DFT results

Nb3Se in Pm-3n / DFT-PBEsol / electronic density of states near the Fermi level (within about 0.2 eV) 0.626 states/eV per atom
tetragonal SrLi<sub>2</sub>PtPb in No. 107 / DFT-PBEsol / K<sub>0</sub> 38 GPa
orthorhombic BeZnTe<sub>2</sub> in No. 31, +2.4% strain along [001], no Poisson relaxation / DFT-PBEsol / softest optical mode frequency at q = 0 (negative if unstable) 52.43 cm⁻¹ / average electronic part of the relative permittivity 8.271 / long-wavelength index of refraction (isotropic average) 2.876
rock-salt barium telluride, +1.5% biaxial strain parallel to (110) / PET-OMat-S (machine-learned potential) / softest optical mode frequency at q = 0 (negative if unstable) 76.40 cm⁻¹ / κ<sub>l</sub>,avg (300 K) 5.043 W/(m·K) / isotropic average of the lattice thermal conductivity tensor at 300 K in the absence of isotopic disorder 5.157 W/(m·K)
tetragonal TiIrFeGe in No. 119 / DFT (r2SCAN) / electronic density of states near the Fermi level (within about 0.2 eV) 0.410 states/eV per atom / ⟨v<sub>F</sub>⟩ 4.096 10⁵ m/s
GaAl3As4 in P3m1 / DFT (r2SCAN) (remark: without LO-TO splitting) / maximum zone-center phonon frequency (no LO-TO splitting) 383 cm⁻¹
In2Ga4PBi5 in P3m1 / SevenNet-l3i5+D3(BJ) (machine-learned potential) / K<sub>0</sub> 42 GPa
tetragonal Cs<sub>2</sub>MgSiS<sub>4</sub> in No. 121 / DFT (r2SCAN) (remark: doubtful) / harmonic mean of the directional hole effective masses 1.918 m₀
pseudowollastonite-type strontium metasilicate, +2.4% biaxial strain parallel to (001) / DFT (r2SCAN) / strain energy per atom 5.576 meV per atom / average in-plane normal stress (+ tensile, − compressive) 2.429 GPa
rhombohedral BAl<sub>3</sub>AsSb<sub>3</sub> in No. 160 / PET-OMAD-S (machine-learned potential) / K<sub>0</sub> 62 GPa
YHfIr2 in P4/mmm / DFT (r2SCAN) / electronic density of states near the Fermi level (within about 0.2 eV) 0.556 states/eV per atom / ⟨v<sub>F</sub>⟩ 4.044 10⁵ m/s / isotropically averaged Drude plasma energy 4.560 eV / ab-plane unscreened plasma frequency 3.693 eV / Drude ħω_p (c-axis component) 5.925 eV / directionally averaged resistivity–mean free path product 13.66 10⁻¹⁶ Ω m²
orthorhombic Ba<sub>2</sub>Zn<sub>4</sub>AlGaGe<sub>2</sub> in No. 38, using the Ba<sub>2</sub>Zn<sub>4</sub>AlGaSn<sub>2</sub> cell parameters / hybrid DFT (HSE06) / theoretical energy gap 0.00 eV
Cs5AgCl4 in I4/mmm / hybrid DFT (HSE06) / theoretical minimum vertical band gap 1.892 eV
rhombohedral Li<sub>2</sub>Hg<sub>2</sub>PSb in No. 160, -1.5% uniaxial strain parallel to [1-100] / HISS+SOC / mean atomic volume 21.2 A^3/atom
rhombohedral La<sub>2</sub>OSeF<sub>2</sub> in No. 166 / DFT-PBEsol / K<sub>0</sub> 100 GPa
AgAlGeSe4 in I-4 / TM / formation enthalpy -0.43 eV per atom
rhombohedral rubidium hexachlorozirconate (Rb<sub>2</sub>ZrCl<sub>6</sub>) in No. 148 / HSE06+D3(BJ) / theoretical minimum vertical band gap 4.883 eV
Heusler Co<sub>2</sub>MnGa in No. 225, +3% uniaxial strain parallel to [111] / PBEsol+DMFT / largest screened d-shell local moment in the paramagnetic phase 3.332 μ_B / largest instantaneous d-shell magnetic moment 3.536 μ_B
tetragonal Rb<sub>2</sub>NiO<sub>2</sub> in No. 139 / PBEsol+U / magnetization M 0.40 μB/atom
MgZn4S4Te in R3m / hybrid DFT (HSE06) / formation enthalpy -0.97 eV per atom
monoclinic Hg<sub>2</sub>As<sub>3</sub>P in No. 7 / DFT (r2SCAN) / average electron effective mass 0.23 m₀
BaCa3Se4 in P4/mmm, at 6 GPa / PET-MAD-S 1.6 (machine-learned potential) / mean atomic volume 26.3 A^3/atom
rhombohedral Nb<sub>3</sub>Mo<sub>3</sub>CuAl in No. 146 / DFT-PBEsol / elastic stiffness coefficient c<sub>33</sub> 295.9 GPa / elastic stiffness coefficient c<sub>44</sub> 105.0 GPa / isotropic Poisson ratio (VRH) 0.323 / longitudinal wave speed c<sub>L</sub> in a polycrystal 6.039 km s⁻¹ / polycrystalline transverse sound velocity 3.090 km s⁻¹ / Θ<sub>D</sub> (elastic) 412.7 K
AlB4N3P2 in R3m, -1% biaxial strain in the (0001) plane / PET-OMAD-S (machine-learned potential) / strain energy per atom 2.842 meV per atom / average in-plane normal stress (+ tensile, − compressive) -5.074 GPa
tetragonal B<sub>3</sub>N<sub>2</sub>P in No. 119, +1.5% biaxial strain parallel to (110) / hybrid DFT (HSE06) / theoretical minimum vertical band gap 2.666 eV
hexagonal Nb<sub>4</sub>GaSiN<sub>2</sub> in No. 187 / PET-OMat-S (machine-learned potential) / softest optical mode frequency at q = 0 (negative if unstable) 84.84 cm⁻¹
tetragonal LaScSi in No. 139 / DFT (r2SCAN) / crystal density 4.596 g/cm3 / average nearest-neighbor distance 3.002 Å / a 4.356 Å / lattice constant c 16.14 Å / mean bond length between the Si site and its 9 nearest neighbours 3.086 Å; vs experimental value: c = 16.051 Å (300 K, neutron powder diffraction)
LaCoH6 in R-3m / DFT (r2SCAN) / formation enthalpy -0.47 eV per atom
cubic Ta<sub>2</sub>MoPd in No. 225, using the Hf<sub>2</sub>MoPd cell parameters / DFT (r2SCAN) / average nearest-neighbor distance 2.851 Å / mean bond length between the Ta site and its 8 nearest neighbours 2.851 Å
orthorhombic MnPt<sub>5</sub> in No. 65, under biaxial strain of +2% in the (010) plane, other dimensions fixed / DFT-PBEsol / theoretical energy gap 0.00 eV
Pd2CuSn4 in R-3m / MACE-MPA-0 (machine-learned potential) / softest optical mode frequency at q = 0 (negative if unstable) 46.37 cm⁻¹
rhombohedral Zn<sub>7</sub>S<sub>5</sub>Te<sub>2</sub> in No. 160 / DFT-PBEsol / K<sub>0</sub> 67 GPa